crystal, symmetry, system, observed, method, result
wurtzite InAs, -, -, InAs (F-43m): volume = 27.79 Å³/atom (diffraction), rSCAN, volume 28.4 Å³/atom
LaRuSi, P4/nmm, -1.5% biaxial strain in the (001) plane, -, SevenNet-0 (machine-learned potential), "energy relative to the unstrained cell 4.005 meV/atom; mean in-plane stress, positive in tension -1.996 GPa"
ordered Ba0.5Sr0.5Hf0.5Zr0.5O3, P4_2/m, -, -, HSE06, computed smallest direct gap 5.284 eV
CuInIr4O8, F-43m, -, -, SevenNet-0 (machine-learned potential), formation energy -0.57 eV/atom
ZrMoN2, P-6m2, biaxially strained by +2% in the (0001) plane, -, PBEsol, "density of states within about 0.2 eV of the Fermi level 0.268 states/eV per atom; mean Fermi velocity 2.296 10⁵ m/s; energy relative to the unstrained cell 15.08 meV/atom; mean in-plane stress, positive in tension 11.24 GPa"
Ti4TaC5, I4/mmm, -, -, MACE-MPA-0 (machine-learned potential), shear modulus (Hill average) 214.2 GPa; Young's modulus (Hill average) 516.1 GPa; elastic constant C11 565.8 GPa; elastic constant C12 189.3 GPa; elastic constant C13 119.1 GPa; elastic constant C33 634.7 GPa
Hf6CN3, Pm, biaxially strained by -0.75% in the (100) plane, -, r2SCAN, lattice constant a 5.594 Å; lattice constant b 3.197 Å; lattice constant c 7.939 Å; density 13.52 g/cm³; mean distance to the nearest neighbour 2.254 Å; shortest distance from Hf to its first shell of neighbours 2.249 Å
Sr2ZrHfO6, P4/mcc, -, -, PBEsol, volume 13.6 Å³/atom